Crystal	Space group	Case	Functional	Remark	Result	experimental value
sulvanite-type Cu₃TaS₄	P4̄3m	-	DFT-r2SCAN	-	calculated density 5.01 g/cm^3; cohesion energy 4.65 eV per atom	-
tetragonal Ti₃Fe₄Ru₂Si₃	I4/mmm	temperature: 300	Boltzmann equation in r2SCAN	-	directionally averaged lattice thermal conductivity κL at room temperature from the r2SCAN phonon BTE 31.77 W/m-K	-
rhombohedral TlHoS₂	R3̄m	-	r2SCAN+rVV10	4f moments left out	net magnetic moment μ 0.00 μ_B/atom	-
tetragonal YPt₂Al₂	P4/nmm	-	r2SCAN, for the best-conducting or the mean polarisation	-	lowest plasmon energy for the most conductive or the average polarisation 16.25 eV	-
orthorhombic BaNi₂Ge	Pnma	-	DFT-r2SCAN	-	net magnetic moment μ 0.00 μ_B/atom	-
triclinic In₄Te₄SeS	P1	-	r2SCAN+rVV10	-	mean atomic volume 33.5 A^3/atom	-
Cs2Sn2O3	I4/mmm	no spin	r2SCAN+rVV10	-	mean atomic volume 25.5 A^3/atom	Cs2Sn2O3 (Pnma): volume = 26.63 Å³/atom (diffraction)
B1 MgSe	-	-	r2SCAN, averaged at 300 K	-	mean hole effective mass mh* 0.83 m_0	-
hexagonal CaZn₂	P6₃/mmc	-	r2SCAN, for the best-conducting or the mean polarisation	-	lowest plasmon energy for the most conductive or the average polarisation 11.45 eV	-
LiNbIrIn	F-43m	-	DFT-r2SCAN	-	E_form -0.52 eV per atom	-
hexagonal Y₃NiIn₃Ga₂	P6̄2m	-	DFT-r2SCAN	-	E_form -0.70 eV per atom	-
monoclinic Cs₄BaI₆	C2/m	-	DFT-HSE06	-	computed Eg^dir 5.07 eV	-
Li5Sn	P6/mmm	-	DFT-r2SCAN	-	width of the photon-energy interval showing hyperbolic behaviour 0.00 eV; C* (CIE L*C*h) 23; L* 62; red–green coordinate a* 14; b* component in CIE L*a*b* color space -17; plasma energy (minimum over polarisation directions) 4.47 eV	-
tetragonal ThTiO₄	I4₁/a	-	r2SCAN+rVV10	-	calculated density 7.33 g/cm^3; decomposition energy (negative if stable) 21 meV/atom; cohesion energy 7.57 eV per atom	-
cubic ScMgCu₄	F4̄3m	-	DFT-r2SCAN	-	E_form -0.23 eV per atom	-
LiLa2FeO6	R-3	-	a symmetry test for polarity (on r2SCAN+U's structure)	-	ideal switching field 0.0 MV/cm	-
hexagonal LiH	P6₃/mmc	temperature: 600, bands: hse06, doping: 20	r2SCAN's bands fitted to HSE06's (with spin-orbit coupling)	-	bandgap of the input band structure (HSE06 with spin-orbit coupling, negative if the bands overlap) 2.74 eV	-
tetragonal BaIr₂BP	I4mm	-	DFT-r2SCAN	-	E_form -0.81 eV per atom	-
monoclinic Cs₂Na₃(CN₂)₂(N₃)	Cm	-	DFT-r2SCAN	-	mean atomic volume 17.5 A^3/atom	-
rhombohedral Sn₃AsBr₃	R3m	-	r2SCAN+rVV10	-	mean atomic volume 31.8 A^3/atom	-
orthorhombic LaCuGe₂	Cmcm	-	DFT-r2SCAN	-	rms Fermi velocity 5.81 10⁵ m/s	-
Ti3PdN	I4/mcm	-	r2SCAN+rVV10	-	largest principal value of ωp 3.30 eV; ωp,max/ωp,mid 1.7	-
tetragonal Li₃VS₄	I4̄2m	-	time-dependent LDA	-	TDDFT principal electron energy-loss peak position 18.4 eV	-
tetragonal ZrNb₆	I4/mmm	-	DFT-r2SCAN	-	mean atomic volume 18.7 A^3/atom	-